## HfPd (P2₁/m)
DFT-r2SCAN results
volume: 18 Å³ per atom

## TiTaNbIr (F4̄3m)
DFT-r2SCAN results
volume: 16 Å³ per atom

## Hf₂RuCu (P4/mmm)
DFT-PBEsol results
volume: 16 Å³ per atom

## Sr2LaFeO6 (Fm-3m)
HSEsol results
remark: not the ground state
volume: 14 Å³ per atom

## La₂Lu₄CuAg (I4mm)
DFT-HSE06 results
volume: 29 Å³ per atom

## Mg₂Si₂P₃Sb (C2)
DFT-PBEsol results
volume: 23 Å³ per atom

## YScP (I4/mmm)
DFT-r2SCAN results
volume: 21 Å³ per atom

## Rb₅NaO₂Te (P4/mmm)
LAK results
volume: 36 Å³ per atom

## Sr₃SSe₂ (P3̄m1), at 1 GPa
BEEF-vdW results
volume: 30 Å³ per atom

## NiCu₃In₂ (P3̄m1)
mBEEF results
volume: 14 Å³ per atom

## W2TaMo3 (P4mm)
TM results
volume: 16 Å³ per atom

## ReO3-type aluminium fluoride
DFT-r2SCAN results
volume: 12 Å³ per atom
measured: AlF3 (R-3c): volume 10.90 Å³/atom (diffraction)